Simulation summary

| compound | space group | lab value | theory | remark | result |
|---|---|---|---|---|---|
| K2Zn(CN)4 | Fd-3m | a = 12.54 Å (spinel) | HSEsol | - | lattice constant a 12.457 Å |
| delta-TiH2 | Fm-3m | a = 4.44 Å (fcc) | r²SCAN+rVV10 | - | lattice constant a 4.396 Å |
| stannite Cu2ZnGeSe4 | - | a = 5.61 Å (reported as stannite, Cu/Zn disorder likely, X-ray diffraction) | OFR2 | - | lattice constant a 5.545 Å; lattice constant c 11.106 Å |
| CsGeB3O7 | Pna21 | a = 9.542, b = 9.823, c = 7.009 Å (293 K, diffraction, on the paper's own axes) | BEEF-vdW | - | lattice constant a 9.729 Å; lattice constant b 10.187 Å; lattice constant c 7.103 Å |
| Bi2I4O13 | P212121 | a = 5.683, b = 12.394, c = 16.849 Å (163 K, diffraction, on the paper's own axes) | LAK | - | lattice constant a 5.823 Å; lattice constant b 12.545 Å; lattice constant c 17.112 Å |
| Tl4Ta2S11 | P-1 | - | r²SCAN+rVV10 | - | lattice constant a 7.716 Å; lattice constant b 8.872 Å; lattice constant c 13.251 Å; cell angle α 73.02 degrees; cell angle β 88.76 degrees; cell angle γ 85.90 degrees |
| 1T-ZrSe2 | - | a = 3.79, c = 6.18 Å (CdI2 type) | r²SCAN+D4 | - | lattice constant a 3.796 Å; lattice constant c 6.265 Å |
| hexagonal ReB2 | P63/mmc | a = 2.9, c = 7.478 Å (hexagonal, powder) | r2SCAN | - | lattice constant a 2.903 Å; lattice constant c 7.461 Å |
| Nb3Se5Cl7 | P21/m | - | HSE06 | it relaxed far from the starting structure | lattice constant a 9.058 Å; lattice constant b 12.556 Å; lattice constant c 8.495 Å; cell angle β 105.76 degrees |
| skutterudite CoAs3 | - | a = 8.204 Å | LAK | - | lattice constant a 8.340 Å |
| Sr(NO3)2 | Pa-3 | a = 7.83 Å (G2_1 type, cubic) | rev-vdW-DF2 | - | lattice constant a 7.769 Å |
| Heusler Pd2TiSn | - | a = 6.335 Å (cubic MnCu2Al-type full Heusler, 300 K, powder XRD) | PBEsol | - | lattice constant a 6.378 Å |
| cotunnite-type SrH2 | Pnma | a = 6.382, b = 3.874, c = 7.322 Å (powder X-ray diffraction, on the paper's own axes) | PBE+D3 | - | lattice constant a 6.257 Å; lattice constant b 3.810 Å; lattice constant c 7.218 Å |
| calcium aluminum niobium oxide Ca2AlNbO6 | P21/c | a = 5.378, b = 5.416 Å (diffraction, on the paper's own axes) | HSE06 | - | lattice constant a 5.353 Å; lattice constant b 5.417 Å; lattice constant c 9.287 Å; cell angle β 125.09 degrees |
| barite-type BaCrO4 | - | a = 9.117, b = 5.526, c = 7.335 Å (powder X-ray diffraction at ambient conditions, on the paper's own axes) | MS2 | - | lattice constant a 9.099 Å; lattice constant b 5.528 Å; lattice constant c 7.337 Å |
| Cs2HgSe2 | Pbam | a = 8.185, b = 10.33, c = 4.711 Å (single crystal, 100 K, single-crystal X-ray diffraction, on the paper's own axes) | revPBE+D3 | - | lattice constant a 8.305 Å; lattice constant b 10.449 Å; lattice constant c 4.778 Å |
| Cs2CrO4 | Pnma | a = 8.363, b = 6.226, c = 11.135 Å (diffraction, on the paper's own axes) | PBE | - | lattice constant a 8.591 Å; lattice constant b 6.417 Å; lattice constant c 11.456 Å |
| Li2GeO3 | Cmc21 | a = 9.634, b = 5.481, c = 4.843 Å (diffraction, on the paper's own axes) | B3LYP | - | lattice constant a 9.629 Å; lattice constant b 5.491 Å; lattice constant c 4.912 Å |
| potassium boride KB6 | Pm-3m | a = 4.232 Å (CaB6 type, 300 K, X-ray diffraction) | PBEsol | - | lattice constant a 4.199 Å |
| A15 V3Ir | Pm-3n | a = 4.786 Å (diffraction) | PBE | - | lattice constant a 4.783 Å |
| TlAsSe2 | P21/c | - | optB86b-vdW | - | lattice constant a 6.265 Å; lattice constant b 23.706 Å; lattice constant c 12.419 Å; cell angle β 107.91 degrees |
| Ti2SnC MAX phase | P63/mmc | a = 3.164, c = 13.69 Å (211 MAX phase, hexagonal, powder, 300 K, synchrotron XRD) | r²SCAN+D4 | - | lattice constant a 3.155 Å; lattice constant c 13.700 Å |
| gallium chloride GaCl3 | C2/m | - | PBEsol | - | lattice constant a 12.643 Å; lattice constant b 6.967 Å; lattice constant c 7.284 Å; cell angle β 127.78 degrees |
| C15 HfZn2 | Fd-3m | a = 7.32 Å (experimental value quoted from Drašner and Blažina) | r2SCAN | - | lattice constant a 7.287 Å |
| triclinic Ag2Mo2O7 | - | a = 6.095, b = 7.501, c = 7.681 Å (single crystal, single-crystal XRD, on the paper's own axes) | r²SCAN+D4 | - | lattice constant a 6.071 Å; lattice constant b 7.441 Å; lattice constant c 7.644 Å; cell angle α 111.59 degrees; cell angle β 92.20 degrees; cell angle γ 113.83 degrees |
| Sr3Cu2Sc2O5S2 | I4/mmm | a = 4.076, c = 25.985 Å (diffraction) | AM05 | - | lattice constant a 4.046 Å; lattice constant c 25.732 Å |
| pyrope (Mg3Al2Si3O12) | - | a = 11.459 Å (garnet, 298 K, X-ray diffraction) | HSEsol | - | lattice constant a 11.375 Å |
| chalcopyrite AgFeSe2 | I-42d | - | vdW-DF3-opt2 | - | lattice constant a 5.862 Å; lattice constant c 10.856 Å |
| Pd2ZrSn | Fm-3m | a = 6.561 Å (cubic MnCu2Al-type full Heusler, 300 K, powder XRD) | PBE+D3 | - | lattice constant a 6.556 Å |
| thiospinel MnCr2S4 | - | a = 10.05 Å (spinel structure) | SCAN | - | lattice constant a 10.070 Å |
| ytterbium boride YbB6 | Pm-3m | a = 4.143 Å (CaB6 type) | optB88-vdW | - | lattice constant a 4.116 Å |
| L12 Zr3Al | - | a = 4.37 Å (L1_2) | vdW-DF3-opt2 | - | lattice constant a 4.349 Å |